## Y2Al5BN8 in P3m1, at 6 GPa
PET-OMat-S (machine-learned potential) results
volume per atom: 11.4 Å3/atom

## monoclinic sodium nickel dioxide
SCAN results
largest on-site spin moment: 0.903 μ_B
experiment: ordered moment 1 μB (monoclinic Jahn-Teller distorted layered structure, powder, for Ni, neutron diffraction)

## monoclinic Al1 B3 N3 P1 in No. 8, -1.5% uniaxial strain along [001]
DFT-LDA results
volume per atom: 8.3 Å3/atom

## tetragonal Cu1 In1 Sb1 in No. 107
PET-OMat-S (machine-learned potential) results
remark: doubtful: it includes the strain energy of another functional's geometry
formation enthalpy: 0.16 eV per atom

## rhombohedral silver chromium disulfide in No. 160, +1% biaxial strain in the (0001) plane
PET-OMat-S (machine-learned potential) results
remark: without LO-TO splitting
highest phonon wavenumber at q = 0 (without LO–TO splitting): 362 cm^-1

## B2 W$_{0.5}$Mo$_{0.5}$ in No. 221, -4.5% uniaxial strain along [111], other dimensions held
DFT (PBE) results
density of states within about 0.2 eV of the Fermi energy: 0.514 states/eV per atom
E$_{strain}$: 51.76 meV/atom
uniaxial stress (tension positive): -24.54 GPa

## As1 Ga1 P2, free-standing 2D crystal, +0.75% uniaxial strain along a shortest lattice vector
DFT (PBEsol) results
remark: doubtful
ionisation energy: 5.51 eV

## boron nitride, free-standing 2D crystal
HSE06 hybrid DFT results
E$_{vac}$ − E$_{CBM}$: 1.00 eV

## B2 TiRu in No. 221
DFT-LDA results
stiffness matrix element C44: 94.22 GPa
Poisson's ratio (Voigt–Reuss–Hill average): 0.296
polycrystalline longitudinal sound velocity: 6.729 km s⁻¹
polycrystalline shear wave velocity: 3.622 km s⁻¹
Debye characteristic temperature from elastic data: 502.1 K

## cubic rubidium silicofluoride in No. 225, +0.5% uniaxial strain along [001]
DFT (PBEsol) results
E$_{strain}$: 0.176 meV/atom
uniaxial stress (tension positive): 0.128 GPa

## trigonal Al1 Ga1 In2 O4 in No. 164
MACE-MPA-0 (machine-learned potential) results
modulus of rigidity (Hill average): 64.67 GPa
Young's modulus (Voigt–Reuss–Hill average): 166.7 GPa
stiffness matrix element C11: 243.3 GPa
stiffness matrix element C12: 98.86 GPa
stiffness matrix element C13: 35.34 GPa
stiffness matrix element C33: 359.8 GPa

## SnGeSi2O8 in Imm2, -1% biaxial strain in the (010) plane
rigid-ion Morse (force field) results
E$_{strain}$: 3.916 meV/atom
mean in-plane normal stress in the tension-positive convention: -6.689 GPa

## rhombohedral Al4 C6 Hf3 in No. 166, -0.75% biaxial strain in the (0001) plane
DFT (PBEsol) results
volume per atom: 11.6 Å3/atom

## orthorhombic Fe3 In9 Sc2 in No. 40
DFT (PBE) results
unit cell dimension a: 10.20 angstrom
cell parameter along the b axis: 8.152 angstrom
c: 13.91 angstrom

## Ga4Al3As7 in Cm, -2.4% biaxial strain in the (100) plane
GFN1-xTB (tight binding) results
volume per atom: 22.3 Å3/atom

## monoclinic S6 Se2 Sn3 Ti1 in No. 8
MACE-MPA-0 (machine-learned potential) results
K$_0$: 37 GPa

## SrTiNi2Sb2 in R3m
PET-OMat-S (machine-learned potential) results
stiffness matrix element C44: 38.64 GPa
Poisson's ratio (Voigt–Reuss–Hill average): 0.256
polycrystalline longitudinal sound velocity: 4.462 km s⁻¹
polycrystalline shear wave velocity: 2.556 km s⁻¹
Debye characteristic temperature from elastic data: 303.6 K

## tetragonal As4 Ge1 Mg1 Si2 in No. 82
PET-OMat-S (machine-learned potential) results
lowest zone-centre optic mode frequency (negative when imaginary): 61.24 cm^-1

## Co3PdTe4 in P2/m, -3.6% biaxial strain in the (100) plane
DFT (PBE) results
remark: doubtful
volume per atom: 18.1 Å3/atom

## monoclinic Sc2 Se5 Sn2 in No. 8
PET-OMat-S (machine-learned potential) results
modulus of rigidity (Hill average): 21.84 GPa
Young's modulus (Voigt–Reuss–Hill average): 55.57 GPa
Poisson's ratio (Voigt–Reuss–Hill average): 0.272
polycrystalline longitudinal sound velocity: 3.741 km s⁻¹
polycrystalline shear wave velocity: 2.094 km s⁻¹
Debye characteristic temperature from elastic data: 232.0 K

## L12 ZnPt3 in Pm-3m
DFT (PBEsol) results
formation enthalpy: -0.32 eV per atom

## monoclinic Ge4 Ni1 Pt2 Ru1 in No. 6, -4.5% uniaxial strain along [010]
DFT (PBEsol) results
longest Ru bond length in the first coordination shell: 2.985 angstrom
average lateral strain: 1.920 %

## orthorhombic yttrium orthoniobate in No. 65
DFT (PBEsol) results
longest O bond length in the first coordination shell: 2.045 angstrom

## monoclinic Al1 Li2 Mn3 O8 in No. 13
PBE+U results
unit cell dimension a: 5.781 angstrom
cell parameter along the b axis: 5.957 angstrom
c: 9.926 angstrom
β (conventional cell): 124.3 °

## B2 AlNi in No. 221, +1.5% biaxial strain in the (111) plane
PET-MAD-S 1.6 (machine-learned potential) results
lowest zone-centre optic mode frequency (negative when imaginary): 280.6 cm^-1

## trigonal Mo1 S1 Se3 W1 in No. 156, +3% biaxial strain in the (0001) plane
PBE+D3(BJ) results
volume per atom: 20.1 Å3/atom

## tetragonal Ge3 Pb1 Si2 in No. 119
MACE-MPA-0 (machine-learned potential) results
K$_0$: 52 GPa

## monoclinic Cd1 O8 W2 Zn1 in No. 3, +4.5% shear strain between [001] and [010]
DFT (PBE) results
E$_{strain}$: 3.866 meV/atom
shearing stress (τ): 2.233 GPa

## LiLaAg2 in P4/mmm, -1.6% uniaxial strain along [110]
rSCAN results
volume per atom: 23.3 Å3/atom

## tetragonal F6 K2 Na1 Sc1 in No. 123, +0.8% biaxial strain in the (110) plane
DFT (PBE) results
E$_{strain}$: 0.268 meV/atom
mean in-plane normal stress in the tension-positive convention: 0.723 GPa

## tetragonal ordered Zn$_{0.5}$Cd$_{0.5}$O in No. 123, +3.6% biaxial strain in the (100) plane
rev-vdW-DF2+U results
density of states within about 0.2 eV of the Fermi energy: 0.087 states/eV per atom
E$_{strain}$: 21.07 meV/atom
mean in-plane normal stress in the tension-positive convention: 8.096 GPa

## MgCr2O4 in I41/amd, +2% biaxial strain in the (001) plane
mBJ results
remark: doubtful
average electron effective mass: 1.92 m_0